Simulation summary

rhombohedral Ti₂TaWCo₈ intermetallic (R3m, no. 160), +2% biaxial strain in (0001), no Poisson relaxation
functional: PBE
remark: doubtful
strain energy E_s: 14.77 meV/atom

bcc Co
functional: WC
magnetic moment: 1.75 μ_B/atom
observed: saturation moment per atom = 1.41 μB (bcc)

rhombohedral As4 Cd1 In4 O1 (R3m, no. 160)
functional: r2SCAN
heat of formation: -0.48 eV/atom

orthorhombic Ni₂Ag₃Cu₂Ga intermetallic (Pmmm, no. 47), under 6 GPa
functional: PBE
distance from copper to the furthest atom in its first coordination sphere: 2.747 Å
ΔV/V_0: -4.247 %

monoclinic NiAuAg₆In₄ intermetallic (Cm, no. 8)
functional: r2SCAN
distance from indium to the closest atom in its first coordination shell: 2.772 Å
distance from indium to the furthest atom in its first coordination sphere: 3.242 Å

paraelectric LiTaO₃
functional: PBEsol
average volume per atom: 10.6 Å^3/atom
observed: LiTaO3 (R3c): volume = 10.56 Å³/atom (diffraction)

orthorhombic ZrP₂ (zirconium phosphide) (Pnma, no. 62), ε_[010] = -1%, uniaxial
functional: MACE-MPA-0 (machine-learned potential)
average volume per atom: 16.1 Å^3/atom
observed: unstrained ZrP2 (Pnma): volume = 16.69 Å³/atom (diffraction)

trigonal Ga4 S1 Se2 Te1 (P3m1, no. 156), P3m1 ordering, 12% unlike pairs
functional: SevenNet-0+D3(BJ) (machine-learned potential)
energy measured from that of the P3m1 ordering with an unlike-pair fraction of 0%: 1.871 meV/atom

rhombohedral Ge2 Pb9 Sn3 (R3m, no. 160)
functional: PBE
heat of formation: 0.22 eV/atom

monoclinic Fe₇Co₅Ni₂ intermetallic (P2/m, no. 10), under uniaxial strain of +2% in the [001] direction, other dimensions fixed
functional: MACE-MPA-0 (machine-learned potential)
strain energy E_s: 3.958 meV/atom
uniaxial stress σ (positive in tension): 5.307 GPa

monoclinic Hf₂Zr₂Ni₂In₅ intermetallic (P2/m, no. 10)
functional: PBE
heat of formation: -0.33 eV/atom

SnSi2Ge3 (Cm), Cm order
functional: LAK
heat of formation: 0.09 eV/atom

double perovskite Ba₂FeMoO₆
functional: PBEsol
average volume per atom: 13.0 Å^3/atom
observed: volume = 13.13 Å³/atom (diffraction)

rhombohedral Cu1 Ga1 S1 Te1 (R3m, no. 160), ε_[0001] = -1%, uniaxial
functional: PBEsol
remark: doubtful
distance from sulfur to the closest atom in its first coordination shell: 2.207 Å

tetragonal PbVO₃ (lead vanadium oxide) (P4mm, no. 99), ferromagnetic configuration
functional: PBEsol
mean density of states in a window of roughly ±0.4 eV centred on E_F: 0.383 states/eV per atom
spin polarization near the Fermi level: 94.41 %
maximum local spin moment: 0.682 μB

tetragonal HfWO₅ (hafnium tungsten oxide) (I4mm, no. 107)
functional: LAK
computed direct gap E_g,dir: 2.040 eV

trigonal HgZnS₂ (mercury zinc sulfide) (P3m1, no. 156), biaxial ε_∥ = -2.4%, (0001) plane
functional: LDA (VWN)
computed bandgap energy: 0.21 eV

tetragonal Mg₂HfSnO₆ (magnesium hafnium tin oxide) (I4/m, no. 87)
functional: PBEsol
heat of formation: -2.43 eV/atom

tetragonal TiWCu₂ intermetallic (P4mm, no. 99)
functional: SevenNet-0 (machine-learned potential)
remark: doubtful: it relaxed to a cell whose proportions differ from the given one's by over 8%
average volume per atom: 13.9 Å^3/atom

trigonal Se (P3221)
functional: PBE+D3(BJ)
computed bandgap energy: 0.42 eV
observed: band gap = 1.8 eV (0 K)

trigonal C2 Hf1 Si1 Ta2 (P-3m1, no. 164)
functional: r2SCAN
lattice parameter a: 3.170 Å
c-axis length: 9.300 Å
ρ_calc: 12.16 g/cm^3
mean NN distance: 2.291 Å
distance from tantalum to the closest atom in its first coordination shell: 2.165 Å
distance from tantalum to the furthest atom in its first coordination sphere: 2.165 Å

trigonal Hf1 S2 Se2 Sn1 (P3m1, no. 156), in the unit cell of SnPtS₂Se₂
functional: PBE+D3(BJ)
modulus of rigidity (Hill average): 33.99 GPa
Hill-averaged Young's modulus: 86.90 GPa
C11: 134.4 GPa
C12: 40.63 GPa
C13: 37.62 GPa

monoclinic Ta₃PtSi₄ (tantalum platinum silicide) (Pm, no. 6), biaxial ε_∥ = -1%, (001) plane
functional: MACE-MPA-0 (machine-learned potential)
remark: doubtful: it relaxed to a cell whose proportions differ from the given one's by over 8%
average volume per atom: 15.3 Å^3/atom

rhombohedral As1 Hg2 I1 (R3m, no. 160)
functional: HSE06+D3(BJ)
computed bandgap energy: 0.00 eV